Formula  Space group  System  Method  Remark  Result  experiment
TiHf$_{4}$  R$\bar{3}$m  -  DFT (LDA)  doubtful  formation energy 0.14 eV atom⁻¹  -
Cs2RbAsF6  Fm-3m  -0.8% uniaxial strain along [110]  HSE06+BSE  -  binding energy of the first direct exciton 1.437 eV; lowest dipole-allowed exciton energy 4.380 eV; n at 589 nm including e–h interaction 1.667  -
Mg$_{2}$HfZrAu$_{4}$  P4/mmm  -  DFT-PBEsol  -  C33 161.7 GPa; C44 57.58 GPa; Poisson's ratio ν$_{H}$ in the Hill approximation 0.364; longitudinal sound velocity v$_{l}$ (polycrystalline) 3.836 km s⁻¹; S-wave velocity of the polycrystalline material 1.772 km s⁻¹; elastic Debye temperature θ$_{D}$ 225.9 K  -
Hf2NbV5S12  P1  +2.4% biaxial strain in the (001) plane  hybrid DFT (HSE06)  -  calculated E$_{g}$ (direct) 1.434 eV; ΔE vs. the undeformed cell 7.886 meV per atom; mean in-plane stress (negative in compression) 2.472 GPa  -
Si$_{5}$C$_{2}$Ge$_{3}$  R3m  at 6 GPa  DFT (r2SCAN)  -  cell parameter a 3.501 Å; c 44.34 Å; crystal density 4.046 g/cm3; mean nearest-neighbor separation 2.073 Å; shortest Ge–X distance (X in the first shell) 2.251 Å; longest Ge bond length in the first coordination shell 2.335 Å  -
InGaNBi  P3m1  -  hybrid DFT (HSE06)  -  calculated band gap 0.00 eV  -
gold (Au)  -  -  AM05  -  N(E) within ~0.2 eV of E$_{F}$ 0.282 states/eV per atom; average Fermi velocity 13.43 10⁵ m/s  -
Cd3SnS3Se  R3m  -  DFT (r2SCAN)  -  V/N 22.0 Å^3/atom  -
TaNiGe  P$\bar{6}$2m  -  DFT-PBEsol  without LO-TO splitting  ω$_{max}$(Γ) 287 cm⁻¹  -
NaAu2PSe4  I222  at 1.5 GPa  DFT-PBEsol  without LO-TO splitting  ω$_{max}$(Γ) 415 cm⁻¹  -
Y2RuSi  P4/mmm  -  DFT-PBEsol  -  bulk modulus K 101 GPa  -
Cu$_{3}$Rh  Immm  -  optB86b-vdW  -  calculated band gap 0.00 eV  -
Ti$_{3}$Sn  Pm$\bar{3}$m  -  WC  -  N(E) within ~0.4 eV of E$_{F}$ 1.516 states/eV per atom  -
TaZrC$_{2}$  Pmmn  -  HSE12s+SOC  -  calculated band gap 0.00 eV  -
InSbO$_{3}$  R3m  -  DFT (r2SCAN)  -  electron effective mass m* 0.47 m_0  -
L12 Pt3Ni  Pm-3m  -  DFT (LDA)  doubtful  net spin moment 0.29 μ_B/atom  -
D022 NbPd3  I4/mmm  -1.5% biaxial strain in the (110) plane  DFT (r2SCAN)  -  minimum optical phonon frequency ω$_{min}$ at the Γ point (imaginary modes negative) 146.8 cm⁻¹  -
CsBC  P$\bar{6}$m2  -  DFT (r2SCAN)  -  formation energy 0.74 eV atom⁻¹  -
B$_{3}$NP$_{2}$  Imm2  -  DFT (r2SCAN)  -  V/N 9.6 Å^3/atom  -
Mn$_{3}$ZnC  Pm$\bar{3}$m  +2.4% biaxial strain in the (110) plane  DFT-PBEsol  -  minimum optical phonon frequency ω$_{min}$ at the Γ point (imaginary modes negative) 161.1 cm⁻¹  -
sulfurous anhydride (SO$_{2}$)  Ama2  -  DFT (r2SCAN)  doubtful: it relaxed to a cell whose proportions differ from the given one's by over 8%  V/N 13.7 Å^3/atom  SO2 (Aea2): volume 18.45 Å³/atom (143 K, diffraction)
GaSF  R3m  -  BEEF-vdW  -  V/N 20.7 Å^3/atom  -
Cd$_{4}$S$_{2}$SeTe  P$\bar{4}$m2  -  hybrid DFT (HSE06)  -  V/N 28.6 Å^3/atom  -
cobalt monosilicide (CoSi)  Immm  on the lattice of RuSi  DFT-PBEsol  -  mean nearest-neighbor separation 2.384 Å; average nearest-neighbor distance at the 6-coordinate Co site 2.435 Å  -
Cs$_{2}$TeCl$_{2}$Br$_{4}$  I4/mmm  -  DFT (r2SCAN)  -  minimum optical phonon frequency ω$_{min}$ at the Γ point (imaginary modes negative) 25.53 cm⁻¹  -
Ti2Cr  Cmcm  -  hybrid DFT (HSE06)  doubtful: the cell is unstable against strain in DFT  bulk modulus K 143 GPa  -
TaW2N3  R32  -  DFT (LDA)  -  V/N 10.0 Å^3/atom  -
N  Immm  at 1.5 GPa  r2SCAN+D4  -  calculated band gap 7.18 eV  N2 (Pa-3): optical gap 8.5 eV (film, 6 K, VUV absorption)
Ba2Au2Zn  Immm  on the lattice of Ba2Rh2Zn  WC  -  N(E) within ~0.2 eV of E$_{F}$ 0.533 states/eV per atom  -
KMgCuS$_{2}$  P2/c  at 4.5 GPa  hybrid DFT (HSE06)  without LO-TO splitting  ω$_{max}$(Γ) 432 cm⁻¹  -
HfCu  Cmme  -  r2SCAN+rVV10+SOC  -  N(E) within ~0.4 eV of E$_{F}$ 0.511 states/eV per atom  -
BaMgTe$_{2}$  R3m  -  DFT (r2SCAN)  -  minimum optical phonon frequency ω$_{min}$ at the Γ point (imaginary modes negative) 71.53 cm⁻¹; mean electronic dielectric constant ε$_{∞}$ 6.619; mean long-wavelength refractive index 2.573; Δn (n$_{e}$ − n$_{o}$) 0.152  -